Calculated properties

2H-WSe2 (space group P6_3/mmc) was studied in DFT-LDA, where its formation energy equals -0.60 eV/atom. In the lab, it shows a formation enthalpy of -185.3 kJ/mol, or -0.6402 eV/atom (298 K).

LiRbBr2 (space group Immm) (+0.75% uniaxial strain parallel to [100]) was studied in MACE-MPA-0 (machine-learned potential), where its energy relative to the unstrained cell equals 0.131 meV/atom and its uniaxial stress, positive in tension equals 0.165 GPa.

Within HSE, CaF2-type FeSi2 (under biaxial strain of +2.4% in the (001) plane) (remark: without LO-TO splitting) is found to have a highest zone-center phonon of 324 cm-1.

ZnLiSbO4 (space group I-4) was studied in r²SCAN (remark: doubtful), where its hole mass (harmonic mean over directions) equals 4.778 m_e.

Within rVV10, Zr2HfNbSe8 (space group C2/m) (+2% biaxial strain in the (100) plane, other dimensions held) is found to have a lowest optical phonon at the zone centre (negative if imaginary) of 51.16 cm⁻¹.

Be2ZnSe3 (space group Cc) (+2.4% biaxial strain in the (001) plane) was studied in r²SCAN (remark: without LO-TO splitting), where its highest zone-center phonon equals 513 cm-1.

Within BEEF-vdW, ZnNiV4 (space group P4/mmm) (remark: without LO-TO splitting) is found to have a highest zone-center phonon of 307 cm-1.

CsCl2 (space group I4/mmm) (-1.5% uniaxial strain parallel to [100]) was studied in AM05, where its energy relative to the unstrained cell equals 0.443 meV/atom and its uniaxial stress, positive in tension equals -0.178 GPa.

MgHgTe2 (space group P3m1) was studied in rev-vdW-DF2, where its calculated band gap equals 0.26 eV.

Within HSE, HfSiO4 (space group P4/nbm) is found to have a calculated smallest direct gap of 5.830 eV.

Al4Cr (space group Im-3m) was studied in HSE, where its formation energy equals 0.14 eV/atom. As measured, Al4Cr (phase not stated) has a formation enthalpy of -16.4 kcal/mol (298 K).

MgK2GeSe3S (space group Cm) was studied in GGA-PBEsol, where its hole mass (harmonic mean over directions) equals 0.809 m_e, its shear modulus (Hill average) equals 13.88 GPa, its Young's modulus (Hill average) equals 35.07 GPa, its highest zone-centre vibration of the computed cell equals 359.0 cm⁻¹, its energy of mixing from K2MgGeSe4 and K2MgGeS4 in the I-42m structure equals 3.156 meV/atom and its Poisson's ratio (Hill average) equals 0.263.

3R-MoTe2 (pressurized to 3 GPa) was studied in PBEsol on HSE06 bands + spin-orbit coupling, where its hole mobility at 300 K (mean over directions) equals 53.44 cm²/(V s) and its hole mobility at 300 K (in the basal plane) equals 69.96 cm²/(V s).

MoKCs2Br6 (space group Fm-3m) was studied in r²SCAN, where its formation energy equals -1.68 eV/atom.

Within r²SCAN, CdSc2Si2 (space group P4/mbm) is found to have a resistivity at 300 K of 27.9 μΩ cm.

B20 CoSi (+1.5% uniaxial strain parallel to [111]) was studied in HISS, where its energy relative to the unstrained cell equals 2.043 meV/atom and its uniaxial stress, positive in tension equals 4.484 GPa.